crystal & symmetry & case & method & average volume per atom [A^3/atom] & observed \\
\hline
Hg2Be2AuAlTe6 & C2 & - & r2SCAN+rVV10 & 28.3 & - \\
ordered InSb$_{0.25}$As$_{0.25}$P$_{0.5}$ & Pc, #7 & - & r2SCAN+rVV10 & 28.2 & - \\
anti-CdCl2-type Cs2O & R-3m & - & r2SCAN+rVV10 & 31.9 & volume = 33.10 Å³/atom (diffraction) \\
Sr6HfO8 & Fm-3m & - & SCAN & 17.2 & - \\
Al$_{2}$C$_{2}$Sr & Pnma, #62 & - & r2SCAN meta-GGA & 13.6 & - \\
Co$_{6}$Fe$_{6}$Ge$_{6}$K & P-6, #174 & - & r2SCAN meta-GGA & 15.0 & - \\
Sc$_{2}$Cr$_{3}$O$_{12}$ (scandium chromate) & Fmm2, #42 & - & r2SCAN+rVV10 & 13.2 & - \\
HfHg$_{4}$Mn & P4/nmm, #129 & - & r2SCAN meta-GGA & 22.1 & - \\
Sr2La2Bi3 & I213 & - & r2SCAN+rVV10 & 35.4 & - \\
AsMo$_{3}$ & Pm-3n, #223 & - & r2SCAN meta-GGA & 15.0 & - \\
Be$_{8}$HNi$_{16}$Si$_{8}$ & I4mm, #107 & NM calculation & r2SCAN meta-GGA & 9.6 & - \\
Hf2TiN & Immm & - & r2SCAN meta-GGA & 16.2 & - \\
Pb3ZnNb2O9 & Cm & - & r2SCAN meta-GGA & 13.7 & - \\
Cs2Sc4O7 & C2/m & - & r2SCAN+rVV10 & 15.1 & - \\
La$_{3}$Mo$_{6}$O$_{24}$Pb & P1, #1 & - & r2SCANh & 14.9 & - \\
Na$_{2}$HfO$_{3}$ (sodium hafnate) & R-3, #148 & - & r2SCAN+rVV10 & 12.3 & - \\
PbSrTe$_{2}$ & R-3m, #166 & - & r2SCAN+rVV10 & 35.8 & - \\
Ba$_{31}$CaN$_{32}$SiTi$_{7}$ & P1, #1 & - & r2SCANh & 20.8 & - \\
MoO$_{3}$ (molybdenum(VI) oxide) & P6$_{3}$/m, #176 & - & r2SCAN meta-GGA & 15.4 & MoO3 (Pnma): volume = 12.68 Å³/atom (diffraction) \\
Ba$_{2}$Bi$_{4}$C$_{6}$Zr$_{9}$ & R-3, #148 & - & r2SCAN meta-GGA & 21.4 & - \\
B$_{2}$BaBiNaO$_{6}$ & R-3, #148 & - & r2SCAN+rVV10 & 13.5 & - \\
Sb3AsI12Br8Cl24 & P-1 & - & rev-vdW-DF2 & 32.6 & - \\
Ca4Cu3Ga & Amm2 & - & DFT (PBEsol) & 23.5 & - \\
Bi$_{3}$Nb$_{11}$O$_{36}$RhW & P1, #1 & - & r2SCAN meta-GGA & 13.0 & - \\
Mg$_{2}$MoO$_{4}$ & Fd-3m, #227 & - & r2SCAN+U & 11.1 & - \\
Al$_{2}$Mg$_{2}$N$_{3}$Na$_{2}$Zr$_{6}$ & P-3m1, #164 & - & r2SCAN meta-GGA & 19.2 & - \\
Ni$_{4}$O$_{7}$ & P3m1, #156 & - & r2SCAN meta-GGA & 10.8 & - \\
B$_{4}$Mg$_{2}$V & R-3m, #166 & - & r2SCAN meta-GGA & 10.4 & - \\
O$_{9}$Os$_{2}$Rb$_{2}$ & P1, #1 & - & r2SCAN meta-GGA & 17.5 & - \\
CsRbSiTe$_{3}$ & C2/m, #12 & - & r2SCAN+rVV10 & 41.9 & - \\
Pd$_{3}$Y$_{7}$ & P6$_{3}$mc, #186 & NM calculation & r2SCAN meta-GGA & 27.1 & - \\
GdAg8Hg16B7Se32 & P-4 & - & r2SCAN+rVV10 & 24.3 & - \\